PtPdSe2S2, two-dimensional (2D) nanosheet, uniaxially strained by +1.5% along a shortest lattice vector, transverse dimensions unchanged | PBEsol+SOC (remark: doubtful) | EA: 4.6 eV
Al3Nb3N8 (space group No. 174), P = 15 GPa | HSE06@PBE | theoretical E_g: 1.9 eV
beta-manganese dioxide (space group No. 136), (001) in-plane biaxial strain of +2.4% | GGA-PBEsol | unit-cell parameter a: 4.476 Å | lattice parameter c: 2.784 Å | crystallographic density D_x: 5.178 g/cm3 | ⟨d_NN⟩: 1.869 Å | minimum distance from O to its nearest neighbors: 1.869 Å | first-shell O bond distance (max.): 1.918 Å; vs measured: unstrained MnO2 (P42/mnm): a = 4.397, c = 2.869 Å (diffraction); unstrained MnO2 (β, polianite, P42/mnm): density = 5.2 g/cm³ (well-formed crystals)
Fe2Si (diiron silicide) (space group No. 194) | GGA-PBEsol (remark: doubtful: the average over energy may be far from the value at the Fermi level itself, and can even change the other way) | electronic density of states near the Fermi level (within about 0.2 eV): 0.987 states/eV per atom | degree of spin polarisation around E_F: -38.25 %